First-principles data

We ran PBE+D4 on InBi (Pmmn) and found that its V/N is 29.7 Å3/atom. Measurements on InBi (P4/nmm) find a volume of 29.88 Å³/atom (diffraction).
When B2 nickel monoaluminide (Pm-3m, cubic) is calculated with DFT (PBE) (remark: without LO-TO splitting), the highest Γ-point phonon frequency is 293 cm⁻¹.
When CoAg (R-3m, rhombohedral) (+2.25% axial strain in the [0001] direction) is calculated with DFT (PBEsol), the total magnetic moment per atom is 0.85 μB per atom.
We ran DFT (PBE) on MgCdPb2O4 (Pm, monoclinic) and found that its ε(0) is 11.5.
When MnFePdCo (P4mm, tetragonal) is calculated with WC, the electronic DOS in a window of about ±0.2 eV centered on the Fermi energy is 0.766 states/eV per atom, the mean Fermi velocity ⟨vF⟩ is 2.912 10⁵ m/s, the spin polarization ratio near the Fermi energy is -51.71 % and the maximum local spin moment is 3.425 Bohr magnetons.
We ran DFT (PBEsol) on Sc2InN3 (C2/m, monoclinic) (C2/m atomic arrangement with 44% mixed pairs) and found that its computed energy band gap is 1.02 eV.
We ran WC on bismuth(III) arsenate (BiAsO4) (P-4m2, tetragonal) and found that its electronic DOS in a window of about ±0.2 eV centered on the Fermi energy is 0.514 states/eV per atom.
We ran DFT (PBEsol) on GeSi3C3Sn (P3m1, trigonal) ((10-10) in-plane biaxial strain of +0.75%) and found that its V/N is 14.1 Å3/atom.
When In3PAs2 (Imm2, orthorhombic) is calculated with r2SCAN meta-GGA, the computed energy band gap is 0.17 eV. As measured, In3PAs2 (alloy, F-43m) has a band gap of 0.7 eV (0 K, transmission edge and photoluminescence).
When MgO (Pm-3n) (-1% biaxial strain in the (001) plane) is calculated with DFT (PBE), the softest optical mode frequency at q = 0 (negative if unstable) is 186.0 cm⁻¹ and the ε∞ (isotropic average) is 2.591. In experiments on unstrained MgO (Fm-3m), the electronic permittivity is 2.95 (square of refractive index).
We ran DFT (PBE) on BaSnTi2O6 (Amm2) and found that its CBM effective mass is 1.07 m0.
We ran DFT (PBE) on Zr2CSn MAX phase (P6_3/mmc, hexagonal) (-0.8% axial strain in the [11-20] direction) and found that its computed energy band gap is 0.00 eV.
When aluminium niobate (AlNbO4) (Cmmm, orthorhombic) (under biaxial strain of +2.4% in the (010) plane, other dimensions fixed) is calculated with DFT (PBE), the E_strain is 20.93 meV per atom and the mean in-plane normal stress in the tension-positive convention is 12.95 GPa.
We ran r2SCAN+D3(BJ)-ATM on NbRe3S6Se2 (P3m1) (remark: doubtful) and found that its total magnetic moment per atom is 0.17 μB per atom.
When B2 HfRu (Pm-3m, cubic) ((110) in-plane biaxial strain of -1%) is calculated with revPBE, the computed energy band gap is 0.00 eV.
When copper aluminum telluride (CuAlTe2) (I-42d, tetragonal) is calculated with DFT (PBEsol), the computed energy band gap is 1.26 eV. In experiments on it, the band gap is 2.06 eV.
We ran MACE-MPA-0 (machine-learned potential) on GaAl2BP4 (Pm, monoclinic) ((001) in-plane biaxial strain of -1%) and found that its V/N is 18.3 Å3/atom.
When a sheet of Sb2SeTe2 (+1% biaxial strain in its plane) is calculated with WC (remark: doubtful), the electron affinity χ is 4.26 eV.
We ran WC on titanium orthosilicate (TiSiO4) (F-43m, cubic) and found that its computed energy band gap is 4.04 eV.
We ran AM05 on Ta3Nb2C5 (C2/m, monoclinic) ((010) in-plane biaxial strain of +1.2%) and found that its electronic DOS in a window of about ±0.2 eV centered on the Fermi energy is 0.338 states/eV per atom.
When Ba2Ge (Pnma, orthorhombic) is calculated with DFT (PBE), the lattice parameter along the a axis is 8.572 Å, the b is 5.463 Å, the lattice parameter c is 10.21 Å, the ρ_calc is 4.822 g/cm3, the average nearest-neighbor distance ⟨dNN⟩ is 3.364 Å and the minimum first-shell distance around Ba is 3.348 Å. Experiment gives Ba2Ge (Pnma) a = 8.38, b = 5.48, c = 10.04 Å (diffraction, on the paper's own axes).
We ran GFN1-xTB (tight binding) on CuPt-ordered Ga2PAs (R3m, rhombohedral) (remark: without LO-TO splitting) and found that its highest Γ-point phonon frequency is 303 cm⁻¹.
We ran HSE06@PBE on Si8CGe7 (C2, monoclinic) ((001) in-plane biaxial strain of +0.75%) and found that its computed direct band gap is 1.003 eV.
When a 2D slab of AgBiCl4 (lattice parameters set to NaBiCl4 values) is calculated with DFT (PBEsol), the electron affinity χ is 4.67 eV.